Compound  Space group  Method  Result  measured
Tl2NiMnO6  R3  HSE  volume 11.1 Å³ per atom  -
NaAuF$_{4}$ (sodium tetrafluoroaurate(III))  P4/mbm  r²SCAN  volume 14.0 Å³ per atom  NaAuF4 (I4/mcm): volume = 13.90 Å³/atom (diffraction)
LiAlH4  Cmmm  HSE  theoretical band gap 3.50 eV  -
TaSbO$_{4}$  C2/c  r²SCAN  theoretical band gap 2.75 eV  TaSbO4 (Pna21): band gap = 3.7 eV (powder, diffuse reflectance)
NaAsTe2  C2/c  HSE  theoretical least direct gap 1.30 eV  -
Na$_{2}$SnS$_{3}$  C2/c  r²SCAN  energy of formation -1.03 eV per atom  -
Ca$_{2}$Ag  Pnma  r2SCAN+rVV10, for the best-conducting or the mean polarisation  energy of the lowest plasmon for the best-conducting or the mean polarisation 4.10 eV  -
TiIn$_{3}$  I4/mmm  r²SCAN  density 7.75 g/cm³; energy above competing phases 90 meV/atom; cohesive energy 3.10 eV/atom; states at Fermi level 0.45 per eV per atom  -
Ni$_{3}$PbBiS$_{2}$  R$\bar{3}$m  r²SCAN  energy of formation -0.33 eV per atom  -
Li3In2Pb  P-3m1  r²SCAN  volume 20.2 Å³ per atom  -
Pt$_{4}$PbSb$_{7}$  R3  r²SCAN  density 10.93 g/cm³; energy above competing phases 29 meV/atom; cohesive energy 4.08 eV/atom; states at Fermi level 0.35 per eV per atom  -
SiOSe  P2$_{1}$/c  r2SCAN+rVV10  volume 21.2 Å³ per atom  -
PbAcClF4  R3m  r2SCAN+rVV10  energy of formation -3.45 eV per atom  -
SrSiTeO6  P312  r²SCAN  electronic permittivity 3.13; lowest optical vibration at Γ 128 cm⁻¹; highest vibration at Γ, with the longitudinal shift 822 cm⁻¹; mean frequency of the polar vibrations 198 cm⁻¹  -
KTa(PO$_{4}$)$_{2}$  C2/c  r²SCAN  energy of formation -2.67 eV per atom  -
BrCl<sub>3</sub>INb  P2<sub>1</sub>, #4  r2SCAN+rVV10, an upper bound  depth of the polar well 67.9 meV per atom; barrier to reversing the polarisation 67.9 meV per atom  -